DFT results

GW (G₀W₀@PBE) run on orthorhombic MgCdZn2O4 (Amm2) finished: calculated band gap Eg = 1.74 eV
HSE06 run on trigonal In2AlSb3 (P3m1) finished: calculated band gap Eg = 0.53 eV
PBEsol run on delta-tungsten mononitride (P-6m2), -2.25% biaxial strain in the (0001) plane finished: calculated band gap Eg = 0.00 eV
revPBE run on hexagonal Mg2MoN2F (P-6m2) finished: calculated band gap Eg = 0.00 eV
HSE06@PBE run on hexagonal ordered W0.5Mo0.5S2 (P-6m2), +2.4% biaxial strain in the (0001) plane finished: calculated band gap Eg = 1.08 eV; vs expt.: unstrained W0.5Mo0.5S2 (alloy, P63/mmc): band gap 1.4 eV (photoluminescence at ambient conditions)
PBE+U run on cubic EuH2 (europium(II) hydride) (Fm-3m) finished: calculated band gap Eg = 0.00 eV; vs expt.: EuH2 (Pnma): band gap 1.85 eV (optical absorption)
PBEsol run on trigonal Pb5In3 (P3m1) finished: calculated band gap Eg = 0.00 eV
WC run on monoclinic ordered Hf0.25Ti0.75O2 (C2/m), +0.75% uniaxial strain along [001] finished: calculated band gap Eg = 1.85 eV
PBE run on tetragonal CaCdO2 (P4/mmm), +3.6% biaxial strain in the (001) plane, other dimensions held (remark: doubtful: the gap is so narrow that the bands may be crossed or inverted) finished: calculated band gap Eg = 0.11 eV; vs expt.: unstrained Cd0.5Ca0.5O (alloy, Fm-3m): optical gap 2.83 eV
LDA (VWN) run on trigonal ordered Cd0.25Zn0.75O (P3m1) finished: calculated band gap Eg = 0.15 eV; vs expt.: Cd0.25Zn0.75O (alloy, P63mc): band gap 2.46 eV (film, near-band-edge luminescence)
PBE run on monoclinic MoRu5 (Cm) finished: calculated band gap Eg = 0.00 eV
PBE0@PBE run on monoclinic AlB3N4 (C2/m), -0.5% biaxial strain in the (001) plane (remark: doubtful: the cell may not be fully relaxed) finished: calculated band gap Eg = 4.83 eV
HSE06@PBE run on Li2TaSbN4 (C2/m) finished: calculated band gap Eg = 1.78 eV
PBE+D3 run on 2H-silver gallium oxide finished: calculated band gap Eg = 0.58 eV; vs expt.: AgGaO2 (3-layer polytype, R-3m): band gap 2.5 eV (powder, diffuse reflectance)
PBE run on monoclinic TiSiO4 (titanium orthosilicate) (P2) finished: calculated band gap Eg = 3.85 eV
GW (G₀W₀@PBE) run on Mg2SSe (P4/mmm) finished: calculated band gap Eg = 3.47 eV
LDA run on InTe, sheet finished: calculated band gap Eg = 1.20 eV
HSE06 run on orthorhombic ScCuOTe (Pmm2), +3% biaxial strain in the (001) plane finished: calculated band gap Eg = 0.52 eV
PBE0@PBE run on monoclinic InGa2Al3As6 (Cm) finished: calculated band gap Eg = 2.32 eV
HSE06@PBE run on tetragonal In5AlP6 (P-4m2), at 6 GPa finished: calculated band gap Eg = 2.07 eV
r2SCAN run on monoclinic ordered PtGe0.25Si0.75 (Pm), -3.6% biaxial strain in the (100) plane, other dimensions held finished: calculated band gap Eg = 0.00 eV
HSE06@PBE run on rhombohedral In2GaAlS6 (R3) finished: calculated band gap Eg = 1.55 eV
HSE06@PBE run on monoclinic BiAl3O6 (Cm) finished: calculated band gap Eg = 2.56 eV
PBEsol run on Ca2Sc2CAs2 (P-6m2) finished: calculated band gap Eg = 0.00 eV